Calculated properties

InGa2P3 (I-4m2), uniaxially strained by -3.6% along [100] by PBEsol => volume 21.4 Å³/atom
LaLuO3 (P3m1) by PBE+D3 => volume 14.7 Å³/atom
Ti2InC (P63/mmc), under 12 GPa pressure by LDA => volume 13.3 Å³/atom
LaCrTeO6 (P-31c) by PBEsol => volume 13.3 Å³/atom
ZnMnO2 (C2/m) by PBE => volume 10.6 Å³/atom
LaCr4Al8 (I4/mmm) by PBE => volume 16.0 Å³/atom
beta-GaS (P63/mmc) by PBE+D4 => volume 21.2 Å³/atom [experiment: volume 21.57 Å³/atom (diffraction)]
MgZnO2 (Pmn21), -1.6% uniaxial strain along [001] by PET-MAD-S 1.6 (machine-learned potential) => volume 11.8 Å³/atom
PtSe (P63/mmc) by PBEsol => volume 18.3 Å³/atom
RuGe2 (Fm-3m) by PET-OMat-S (machine-learned potential) => volume 17.5 Å³/atom
CsAg3O2 (P-3m1) by revPBE => volume 30.2 Å³/atom
HfTi2NbN4 (P4mm), +0.75% biaxial strain in the (100) plane by PBEsol => volume 10.3 Å³/atom
Rb4ZrSe4 (P-43m) by MACE-MPA-0 (machine-learned potential) => volume 37.9 Å³/atom
MoN (P63/mmc), +0.8% biaxial strain in the (0001) plane by r2SCAN => volume 10.1 Å³/atom [experiment: unstrained MoN (P63mc): volume 10.01 Å³/atom (diffraction)]
Ni4N (P-43m), +2% isotropic strain within the (001) plane by PBE => volume 10.8 Å³/atom
CuSnO2 (P4mm), uniaxially strained by +3% along [100] by LDA => volume 14.6 Å³/atom
TaNbAsSb (Pc) by PBE => volume 19.6 Å³/atom
rh-In2O3 by PBEsol => volume 13.0 Å³/atom [experiment: volume 12.61 Å³/atom (diffraction)]
InAlNSb (P3m1), uniaxially strained by -1% along [0001] by PBE => volume 22.1 Å³/atom
alpha-LiAlO2 (R-3m), +1.2% biaxial strain in the (0001) plane by SevenNet-l3i5 (machine-learned potential) => volume 8.5 Å³/atom [experiment: unstrained LiAlO2 (P41212): volume 10.52 Å³/atom (diffraction)]
TaTiSiGe (Pm) by SevenNet-0 (machine-learned potential) => volume 15.7 Å³/atom
Bi5SbSe4Te5 (P3m1) by GFN1-xTB (tight binding) => volume 28.2 Å³/atom
SnSiGe2 (P63mc), -0.8% isotropic strain within the (0001) plane by PBEsol => volume 24.6 Å³/atom
SiGe (Pmma), uniaxially strained by -1.6% along [001] by Tersoff (force field) => volume 21.1 Å³/atom
Cd3Zn3SSe5 (P3m1) by RPBE => volume 26.9 Å³/atom
PdNiAs (P-62m), uniaxially strained by +3.6% along [11-20] by PBE => volume 14.3 Å³/atom
BaSrZr2O6 (P4/mmm), +0.75% isotropic strain within the (001) plane by rigid-ion Morse (force field) => volume 14.8 Å³/atom
Si5C2Ge2Sn (R3m) by r2SCAN => volume 17.5 Å³/atom
SnTiTe4 (P-3m1) by rev-vdW-DF2 => volume 29.5 Å³/atom
HfTi2N3 (P-3m1) by MACE-MPA-0 (machine-learned potential) => volume 10.3 Å³/atom
Zn2HfSiO6 (R3) by WC => volume 10.0 Å³/atom
Si5GeP8 (Pm), -1.5% isotropic strain within the (010) plane by SevenNet-0 (machine-learned potential) => volume 20.8 Å³/atom